First-principles data

At the r2SCAN level, Ga4ZnCu11 (Cmm2, No. 35) shows a bulk modulus of 144 GPa.
At the r2SCAN level, cubic K2SiF6 (Fm-3m) shows a bulk modulus of 25 GPa.
According to r2SCAN, Rh3Cs2Se4 (Fmmm, No. 69) has a bulk modulus of 22 GPa.
According to r2SCAN, ordered Hf0.5Zr0.5O2 (P-1, No. 2) has a bulk modulus of 198 GPa.
In the lab, WB (I41/amd) shows a bulk modulus of 381 GPa (powder, radial X-ray diffraction in a diamond anvil cell to 36 GPa). At the r2SCAN level, alpha-tungsten monoboride (I41/amd, No. 141) shows a bulk modulus of 362 GPa.
According to r2SCAN, Mg22SnTe24 (Amm2) has a bulk modulus of 34 GPa.
At the r2SCAN level, BeZn2Si3As6 (Pna21) shows a bulk modulus of 78 GPa.
At the r²SCAN+rVV10 level, Na3AlTe3 (Pnma) shows a bulk modulus of 24 GPa.
At the r2SCAN level, WLa6N8 (Fm-3m, No. 225) shows a bulk modulus of 136 GPa.
At the r²SCAN+U level, V3Zn2O8 (R-3m, No. 166) shows a bulk modulus of 162 GPa.
According to r2SCAN, Sr2OF2 (P-3m1, No. 164) has a bulk modulus of 79 GPa.
At the r2SCAN level, YZrB4 (P6/mmm) shows a bulk modulus of 202 GPa.
At the r2SCAN level, Ga5TlPt6 (P-62m, No. 189) shows a bulk modulus of 146 GPa.
According to r2SCAN, SnGa4PdPa (P4/mmm, No. 123) has a bulk modulus of 103 GPa.
According to r²SCAN+U, Ti15MgGd15SiO48 (P1, No. 1) has a bulk modulus of 184 GPa.
According to r2SCAN, Fe16Ag2Ga5Te4 (P4/mmm) has a bulk modulus of 82 GPa.
According to r2SCAN, YLiK2H6 (Fm-3m, No. 225) has a bulk modulus of 22 GPa.
According to r2SCAN, Ta21Se4S3 (C2/m, No. 12) has a bulk modulus of 119 GPa.
At the PBEsol level, NiFeSb (P-62m, No. 189) shows a bulk modulus of 68 GPa.
At the r²SCAN+rVV10 level, Be7P3ON9 (Pmc21, No. 26) shows a bulk modulus of 234 GPa.
According to r2SCAN, TiZr2GeO8 (I-4, No. 82) has a bulk modulus of 221 GPa.
At the r²SCAN+rVV10 level, HfSnO4 (P21212) shows a bulk modulus of 188 GPa.
At the r2SCAN level, Ga4Zr7C5 (P-3m1, No. 164) shows a bulk modulus of 144 GPa.
According to r²SCAN+rVV10, Ag2CsI3 (Cmcm, No. 63) has a bulk modulus of 14 GPa.
According to r2SCAN, GdGa23B8N32 (P1) has a bulk modulus of 191 GPa.
At the PBEsol level, ordered NiGa0.5Al0.5 (P4/mmm, No. 123) shows a bulk modulus of 177 GPa.
According to r²SCAN+U, Sn2NiF6 (Pa-3, No. 205) has a bulk modulus of 13 GPa.
At the r2SCAN level, NiMg2Lu (Cmcm, No. 63) shows a bulk modulus of 56 GPa.
At the r2SCAN level, K3PO4 (Pnma) shows a bulk modulus of 42 GPa.
At the r2SCAN level, B14O (R3m, No. 160) shows a bulk modulus of 179 GPa.
According to r2SCAN, WIrNiO6 (Cmm2, No. 35) has a bulk modulus of 215 GPa.
According to r2SCAN, Sr3P2O (P4/mbm) has a bulk modulus of 64 GPa.